Simulation summary

Crystal	Space group	Method	Result	experiment
Ba₂ZnHfTe₅ (barium zinc hafnium telluride)	Cmc2₁	r2SCAN + SOC	VB spin splitting 7 meV; k-linear spin-splitting coefficient of the valence band 0.36 eV Å; spin splitting of the conduction band 0.00 meV; conduction-band spin-splitting coefficient α 0.15 eV Å	-
CaCoGa₃ intermetallic	C2/m	DFT-r2SCAN	μ_0M_s 0.11 T; spin polarisation at the Fermi level 20 %	-
Sc3SiN2	P63/mmc	DFT-HSE06	calculated energy gap 0.00 eV	-
Nb₁₂InAl₃ intermetallic	Pmmm	DFT-r2SCAN	imaginary part of the interband dielectric function at 3 eV 21; imaginary part of the interband dielectric function at 5 eV 11	-
Ba₂PdCuZn₆ intermetallic	Fm3̄m	DFT-r2SCAN	highest ν_NQR(Zn) 10.2 MHz	-
YMg11Pt	C2/m	DFT-r2SCAN	DOS at EF with SOC 0.49 per eV per atom; cohesive energy including spin-orbit coupling 2.35 eV per atom	-
ullmannite-type IrSbSe	P213	GW (G0W0@r2SCAN)	calculated energy gap 1.77 eV	-
K4Pu3ZrSe8	R-3m	r2SCAN+rVV10	μ_0M_s 0.40 T; spin polarisation at the Fermi level 100 %	-
CuCrTaO₆ (copper chromium tantalum oxide)	P4₂nm	r2SCAN+U	nearest-neighbour Cr–O distance 1.87 Å; nearest-neighbour Cu–O distance 1.95 Å; nearest-neighbour Ta–O distance 1.95 Å	-
FeNi₂ intermetallic	C2/m	DFT-r2SCAN	μ_0M_s 1.53 T; spin polarisation at the Fermi level -65 %	FeNi2 (alloy, Fm-3m): saturation moment per atom = 1.444 μB (2 K, SQUID)
Fe₉Al₁₅O₃₂ (iron aluminum oxide)	C2	r2SCAN+U shifted to the HSE06 gap	refractive index extrapolated to infinite wavelength 1.83; high-frequency dielectric constant 3.35; optical constant n at 589 nm 1.85; long-wavelength Δn 0.015; birefringence at a wavelength of 589 nm 0.025; direct absorption onset at α = 1 μm⁻¹ 3.19 eV	-
Ca4IrIn	C2/c	DFT-r2SCAN	DOS at EF with SOC 0.40 per eV per atom	-
YCo₂Al₅ intermetallic	Immm	DFT-r2SCAN	reflectivity (450 nm) 49 %; reflectivity (550 nm) 51 %; reflectivity (633 nm) 51 %; reflectivity (650 nm) 51 %	-
Mg₂Pd₅Cu intermetallic	Pbam	DFT-r2SCAN	σ_abs/V for a small spherical nanoparticle in water at λ = 400–700 nm 19 μm²/μm³; σ_abs/V for a small spherical nanoparticle in water at λ = 700–1350 nm 5.8 μm²/μm³	-
RaCr(PO₄)₂	C2/m	r2SCAN+U	me* along a 0.50 m_e; effective mass of electrons along the crystallographic b axis 4.5 m_e	-
BaMg₃Al₂ intermetallic	C2/m	DFT-r2SCAN	reflectivity (450 nm) 65 %; reflectivity (550 nm) 59 %; reflectivity (633 nm) 59 %; reflectivity (650 nm) 58 %	-